DFT results

Compound	Symmetry	Case	measured	Functional	Remark	Result
scheelite HfGeO₄	-	-	a = 4.849 Å (scheelite, X-ray diffraction)	optB88-vdW	-	unit-cell edge length a 4.887 Å; lattice constant c 10.576 Å
rock salt LiBr	-	-	zone-centre LO phonon = 325 cm⁻¹ (NaCl type, infrared reflectivity oscillator fit)	HSE06+D3	-	highest zone-center phonon frequency with LO-TO splitting 357 cm⁻¹; zone-center LO phonon frequency 357 cm⁻¹
NaCl-type SrSe	-	-	formation enthalpy = -385.8 kJ/mol (298 K)	DFT (LDA)	-	heat of formation -2.13 eV/atom
Hf2SnC MAX phase	P63/mmc	-	a = 3.32, c = 14.388 Å	rVV10	-	unit-cell edge length a 3.367 Å; lattice constant c 14.528 Å
monoclinic KCu₄AsS₄	P2₁	-	-	DFT-PBE	-	heat of formation -0.38 eV/atom
monoclinic BiMnO₃	C2/c	-	BiMnO3 (monoclinic perovskite, C2): ordered moment = 3.2 μB (for Mn, 20 K, neutron powder diffraction)	SCAN	-	spin moment per Mn atom 3.30 μB
orthorhombic LaTe₃	Cmcm	-	-	revPBE	it relaxed far from the starting structure	V/N 41.0 Å3/atom
Ba2Cu3O4Cl2	I4/mmm	-	a = 5.514, c = 13.824 Å (polycrystal, 298 K, XRD Rietveld refinement)	MS2	-	unit-cell edge length a 5.493 Å; lattice constant c 14.165 Å
Ni3Sn4	C2/m	-	shear modulus = 50 GPa (293 K, from Young's modulus and Poisson's ratio measured in compression), Young's modulus = 133.3 GPa (monoclinic), Poisson's ratio = 0.33 (monoclinic)	BEEF-vdW	-	modulus of elasticity in shear (isotropic) 44.5 GPa; aggregate Young's modulus 115 GPa; ν (polycrystalline) 0.288; elastic stiffness c11 160 GPa; elastic stiffness c12 57.9 GPa; elastic stiffness c13 54.0 GPa
chalcopyrite CdSnP₂	-	-	band gap = 1.17 eV (chalcopyrite, direct, lowest interband transition A)	HSEsol	-	calculated band gap Eg 1.20 eV
tetragonal LuNi₂B₂C	I4/mmm	-	a = 3.464, c = 10.631 Å (diffraction)	DFT-PBE	-	unit-cell edge length a 3.470 Å; lattice constant c 10.558 Å
pyrochlore La₂Hf₂O₇	Fd3̄m	-	-	PBE+D3	the highest of several	zone-center LO phonon frequency 632 cm⁻¹
YAg	Pm-3m	-	volume = 23.70 Å³/atom (diffraction)	BEEF-vdW	-	V/N 24.6 Å3/atom
double perovskite Cs₂NaFeCl₆	-	-	-	r2SCAN+rVV10	-	heat of formation -1.92 eV/atom
rock salt EuS	-	-	zone-centre TO phonon = 178.4 cm⁻¹ (cubic, IR measurement)	optB88-vdW	-	TO phonon frequency at Γ 206 cm⁻¹
CsCdInTe3	C2/c	-	volume = 39.58 Å³/atom (293 K, diffraction)	DFT-r2SCAN	-	V/N 41.4 Å3/atom
monoclinic Sn₂P₂Se₆	P2₁/c	on the r2SCAN+rVV10 structure	band gap = 1.73 eV (single crystal)	r2SCANh	-	calculated band gap Eg 1.82 eV
CaWO4	I41/a	on the r2SCAN structure	refractive index = 1.92 (tetragonal, anisotropic), size of the birefringence = 0.016 (scheelite, single crystal, at 589 nm)	r2SCAN with independent particles and r2SCAN's gap, at long wavelengths	-	index of refraction 2.06; birefringence Δn 0.0484
cubic ZnCr₂Se₄	Fd3̄m	-	a = 10.494 Å (spinel)	DFT (LDA)	-	unit-cell edge length a 10.265 Å
C15 GdIr₂	-	-	volume = 17.93 Å³/atom (diffraction)	DFT-PBE	-	V/N 18.4 Å3/atom
C15 ZrFe₂	-	-	volume = 14.83 Å³/atom (diffraction)	LAK	-	V/N 16.1 Å3/atom
tetragonal Nd₄InSbS₉	P4₃2₁2	-	-	vdW-DF2	-	heat of formation -1.68 eV/atom
RbBiGeS4	P21/c	-	-	revPBE	-	unit-cell edge length a 6.913 Å; length of lattice vector b 7.360 Å; lattice constant c 18.779 Å; β angle 107.08 deg
B11 ZrAg	P4/nmm	-	-	OFR2	-	heat of formation -0.15 eV/atom